Within rev-vdW-DF2, NiBrI (No. 160) is found to have a ΔH_f of -0.50 eV/atom. Within PET-OMat-S (machine-learned potential), Ga6P2As3Sb (P3m1) is found to have a ΔH_f of -0.01 eV/atom. TiCo2Ni (R-3m) was studied in DFT-PBE, where its ΔH_f equals -0.31 eV/atom. InGaTe2 (I222) was studied in SevenNet-l3i5 (machine-learned potential), where its ΔH_f equals -0.26 eV/atom. Within DFT-PBE, HfTi2Ta2N5 (No. 160) is found to have a ΔH_f of -1.38 eV/atom. Within DFT-r2SCAN, AgBiO2 (No. 99) (remark: doubtful: it includes the strain energy of another functional's geometry) is found to have a ΔH_f of -0.64 eV/atom. In experiments on CuSe (α, P63/mmc), the formation enthalpy is -0.205 eV/atom (298.15 K, direct synthesis calorimetry). CuSe (P42/mmc) was studied in DFT-PBE, where its ΔH_f equals -0.10 eV/atom. Within DFT (LDA), V2AlO4 (Fd-3m) is found to have a ΔH_f of -2.71 eV/atom. Within MS2, ordered Ba0.5Ca0.5Pd2Bi2 (No. 139) (remark: doubtful: it includes the strain energy of another functional's geometry) is found to have a ΔH_f of -0.45 eV/atom. Within rev-vdW-DF2, SnZnS2 (No. 187) is found to have a ΔH_f of -0.52 eV/atom. Experiment gives Cu2GeSe3 (Cc) a formation enthalpy of -173.9 kJ/mol (powder, 298 K, EMF with a solid Cu+ electrolyte). Cu2GeSe3 (No. 8) was studied in DFT-PBEsol, where its ΔH_f equals -0.18 eV/atom. Within r2SCAN+D4, AuGa3 (No. 194) (remark: doubtful: it includes the strain energy of another functional's geometry) is found to have a ΔH_f of 0.08 eV/atom.